## MgCd2Sc6In3 in C2/m
r2SCAN meta-GGA results
mean atomic volume: 22.2 Å^3/atom

## BaZrN2 in I-42d
HSE06 hybrid DFT results
mean atomic volume: 19.3 Å^3/atom

## Mo2SSe3 in Cm
r2SCAN+rVV10 results
mean atomic volume: 20.9 Å^3/atom

## Ru2NiAl in Fm-3m, biaxially strained by -1% in the (001) plane
r2SCAN meta-GGA results
mean atomic volume: 12.6 Å^3/atom

## silica in Ia-3d
PET-OMAD-S (machine-learned potential) results
mean atomic volume: 17.4 Å^3/atom
experimental value: SiO2 (P3221): volume = 12.56 Å³/atom (diffraction)

## HfTi3Si4 in Pmmm
r2SCAN meta-GGA results
mean atomic volume: 15.2 Å^3/atom

## C15 NbCo2 in Fd-3m
GGA-PBEsol results
mean atomic volume: 12.2 Å^3/atom
experimental value: volume = 12.95 Å³/atom (diffraction)

## FeRh2Al3 in P4/mmm
OFR2 results
mean atomic volume: 12.5 Å^3/atom

## Y6Au4AlGa in Cmmm
GGA-PBEsol results
mean atomic volume: 22.4 Å^3/atom

## MgCu2SiSSe3 in Cm, -0.8% biaxial strain in the (001) plane
GGA-PBEsol results
mean atomic volume: 20.6 Å^3/atom

## Ti4Ag3Au5 in I4mm, I4mm-type order, 60% pairs of dissimilar atoms
GGA-PBEsol results
mean atomic volume: 16.7 Å^3/atom

## Sn2GeMgSe4 in Pm
rVV10 results
mean atomic volume: 26.7 Å^3/atom

## Ba3CaSe4 in P4/mmm
PET-OMat-S (machine-learned potential) results
mean atomic volume: 35.0 Å^3/atom

## Ag3AsO3 in R3c
MACE-MPA-0 (machine-learned potential) results
mean atomic volume: 14.7 Å^3/atom

## PdAu2Fe4 in Cmmm
GGA-PBEsol results
mean atomic volume: 13.8 Å^3/atom

## Cs4Ag2AsSb in Amm2
HSE06 hybrid DFT results
mean atomic volume: 40.5 Å^3/atom